Simulation summary

| Compound | Space group | Case | experiment | Method | Remark | Result |
|---|---|---|---|---|---|---|
| trigonal V2CS2 | P-3m1 | - | - | r2SCAN+D3(BJ) | - | lattice constant a 3.045 Å; lattice constant c 8.328 Å |
| hexagonal PdGaO2 | P63/mmc | - | - | SevenNet-0 (machine-learned potential) | - | bulk modulus 170 GPa |
| trigonal Ni3Cu2Al | P-3m1 | (0001) facet, 18.5 Å slab | - | DFT (PBEsol) | - | work function 5.00 eV |
| orthorhombic Sr2Ag4ZnSn3 | C222 | La atom occupying a Sr lattice site (LaSr), 1/6 substitution | - | r2SCAN meta-GGA | - | substitution energy -0.48 eV |
| cubic Ti6CSb2 | Fm-3m | (101) facet, 14.3 Å slab | - | HSE06 hybrid DFT | - | work function 4.07 eV |
| rhombohedral Ti3Pd2Al2 | R-3m | neutral Al on the Ti site (AlTi) (next to 6 Al, 4 Pd and 4 Ti), 28-atom supercell, referenced to the pure elements | - | DFT (PBEsol) | - | defect formation energy -0.52 eV |
| RbLiCrO4 | P31c | Cl substituting for O (5-fold site), 1 in 24 | - | HSE06 hybrid DFT | doubtful | calculated widest gap near the Fermi level 2.471 eV |
| orthorhombic MgPdCuO4 | Imma | Zn atom occupying a Cu lattice site (ZnCu), 1/4 substitution | - | r2SCAN meta-GGA | - | net spin moment of the cell 3 μB; largest spin moment on one atom 0.682 μB |
| gamma-H4NBr | - | - | volume 11.70 Å³/atom (diffraction) | PET-MAD-S 1.6+D3(BJ) (machine-learned potential) | - | volume 10.9 Å³ per atom |
| Sr3PdSn3Bi2 | P-62m | - | - | HSE06 hybrid DFT | - | density of states within about 0.2 eV of the Fermi level 0.387 states/eV per atom |
| Y4InSnC2 | P-6m2 | (11-20) surface, 7.1 Å film | - | DFT (PBEsol) | doubtful | density of states within about 0.2 eV of the Fermi level 0.584 states/eV per atom |
| cubic TiIrZn2 | F-43m | - | - | DFT (PBEsol) | - | bulk modulus 178 GPa |
| orthorhombic In4GaAs2Sb3 | Imm2 | (100) facet, 6.7 Å slab | - | DFT (PBEsol) | - | surface energy 0.48 J/m² |
| GeSe2 | C2/m | Cl substituting for Se, 1 in 24 | undoped GeSe2 (amorphous): optical gap 2.2 eV (optical absorption) | DFT-LDA | - | calculated widest gap near the Fermi level 0.584 eV; calculated gap between filled and empty levels 0.000 eV |
| CaNi2Cu4 | I4/mmm | (101) surface, 11.3 Å film | - | r2SCAN meta-GGA | - | work function 4.54 eV |
| tetragonal Ti2RuNiSb2 | I-42d | (110) facet, 8.5 Å slab | - | HISS | - | calculated band gap 0.88 eV |